DFT results

Compound; Space group; Case; experiment; Method; Remark; Highest phonon wavenumber at q = 0 (without LO–TO splitting) [1/cm]
Co2RuSn; Fm-3m; -; -; PET-OMat-S (machine-learned potential); without LO-TO splitting; 210
Ta2CrCu; Fm-3m, cubic; -; -; GAM; without LO-TO splitting; 255
Cr2Mn3Al; P4/mmm, tetragonal; +3% biaxial strain in the (001) plane; -; MACE-MPA-0 (machine-learned potential); without LO-TO splitting; 263
alpha-cristobalite silica; -; +3% uniaxial strain along [001]; unstrained SiO2 (P41212): highest zone-centre phonon 1196 cm⁻¹ (powder, infrared spectroscopy); r2SCAN meta-GGA; without LO-TO splitting; 1213
LiCo2Si; Fm-3m, cubic; -; -; DFT (PBEsol); without LO-TO splitting; 554
TiTaCu2Ge4; P4mm; -; -; DFT (PBEsol); without LO-TO splitting; 272
In4N2PAs; Pm, monoclinic; +4.5% shear strain between [010] and [001]; -; DFT (PBEsol); without LO-TO splitting; 491
LaPtIrGe2; I-4m2, tetragonal; -; -; DFT (PBEsol); without LO-TO splitting; 252
Bi2Ti4O11; C2/m; -1% biaxial strain in the (001) plane; -; PET-OMat-S (machine-learned potential); without LO-TO splitting; 858
MgIn2ZrN4; I-42m, tetragonal; -; -; PET-OMat-S (machine-learned potential); without LO-TO splitting; 664
Ti2SnAsTe2; P-4m2; -; -; r2SCAN+D3(BJ); without LO-TO splitting; 264
MoBr6; R-3; at 4 GPa; -; DFT-LDA; without LO-TO splitting; 247
NiGaO3; P63/mmc; -; -; SevenNet-0 (machine-learned potential); without LO-TO splitting; 581
cubic CsCdCl3; Pm-3m; -; -; DFT (PBEsol); without LO-TO splitting; 235
TiZn2Ge; P4/mmm, tetragonal; -; -; PET-MAD-S 1.6 (machine-learned potential); without LO-TO splitting; 270
wurtzite indium antimonide; P6_3mc, hexagonal; -4.5% biaxial strain in the (0001) plane; unstrained InSb (zinc blende, F-43m): highest zone-centre phonon 180 cm⁻¹ (Raman spectroscopy); PET-OMAD-S (machine-learned potential); without LO-TO splitting; 187
wolframite-type scandium tantalate; -; -; -; DFT (PBEsol); without LO-TO splitting; 816
TiLi; P4/nmm; -; -; HSE06 hybrid DFT; without LO-TO splitting; 334
NiCu3Ga2; P-3m1, trigonal; -; -; PET-OMat-S (machine-learned potential); without LO-TO splitting; 261
ordered CaAuP0.5As0.5; P3m1, trigonal; at 4 GPa; -; r2SCAN meta-GGA; without LO-TO splitting; 250
NaCl-type gallium telluride; -; -; GaTe (monoclinic layered, C2/m): highest zone-centre phonon 283 cm⁻¹ (single crystal, 300 K, micro-Raman); PET-OMat-S (machine-learned potential); without LO-TO splitting; 68
thallium bismuth sulfide; R-3m, rhombohedral; at 2 GPa; -; DFT (PBEsol); without LO-TO splitting; 243
TaPt; P4/mmm, tetragonal; -; -; r2SCAN meta-GGA; without LO-TO splitting; 161
1T-platinum ditelluride; -; +2.25% shear strain between [1-100] and [11-20]; -; HSEsol; without LO-TO splitting; 184
MgPb3SeSTe2; Pm, monoclinic; -; -; r2SCAN meta-GGA; without LO-TO splitting; 277
Ca3Li2Zn2P4; P-3m1; -; -; PET-OMat-S (machine-learned potential); without LO-TO splitting; 493
ZrIn2Zn; I4/mmm; -; -; HSE06 hybrid DFT; without LO-TO splitting; 183
chalcopyrite BeSnP2; -; -; -; PET-OMAD-S (machine-learned potential); without LO-TO splitting; 592
Al3N2As; P3m1, trigonal; -; -; HSE06 hybrid DFT; without LO-TO splitting; 714
CuSi2P3; Imm2, orthorhombic; -; -; r2SCAN meta-GGA; without LO-TO splitting; 528
ordered Rb0.5Li2.5Bi; P3m1, trigonal; -; -; optB88-vdW; without LO-TO splitting; 422
CaCu2SiS4; I-42m, tetragonal; +1.6% uniaxial strain along [100]; -; HSE06 hybrid DFT; without LO-TO splitting; 525